DFT results

ordered NaInSe0.5Te1.5 [C2] by r2SCAN -> theoretical bandgap 1.8 eV
Ag2 Bi1 Cl6 Tl1 [R3] by HSE06 -> theoretical bandgap 3.8 eV
Al2 Fe3 Sn1 [P4/mmm] by HSE03 -> theoretical bandgap 0.0 eV
Y4Sb3As [Pm-3m] by HSE06 -> theoretical bandgap 0.0 eV
O1 Sn1 [Pca21] by PBEsol+SOC -> theoretical bandgap 1.5 eV; vs observed: O1 Sn1 (P4/nmm): band gap 0.7 eV (indirect, approximate)
Ni5AuAg2 [Fmm2] by HISS -> theoretical bandgap 0.0 eV
CsMgN3O6 [R3] by r2SCAN-L -> theoretical bandgap 2.9 eV
Mg1 O1 [Fm-3m] by GW (G₀W₀@r2SCAN) -> theoretical bandgap 7.6 eV; vs observed: band gap 7.8 eV (magnesia)
GaPbIO6 [P312] by TASK -> theoretical bandgap 2.9 eV
Ba1 Si1 Sn1 Zn2 [I4mm], cell parameters taken from BaZn2AlSn by HSE06 -> theoretical bandgap 0.0 eV
Al1 B1 N2 [R3m] by HSE06 -> theoretical bandgap 4.2 eV
B19 TiPt [Pmma], +2% biaxial strain in the (001) plane by r2SCAN -> theoretical bandgap 0.0 eV
PS [C2/c], at 4 GPa by DD-RSH-CAM -> theoretical bandgap 2.5 eV
Ga1 Mg2 Si1 [C2] by WC -> theoretical bandgap 0.0 eV
ordered CsSnBr2.5I0.5 [Amm2] by PBEsol -> theoretical bandgap 0.4 eV; vs observed: CsSnBr2.5I0.5 (alloy, Pm-3m): band gap 1.71 eV (diffuse reflectance)
ZrNbCO [P4/mmm], on the lattice of ZrNbCN by HSE06 -> theoretical bandgap 0.0 eV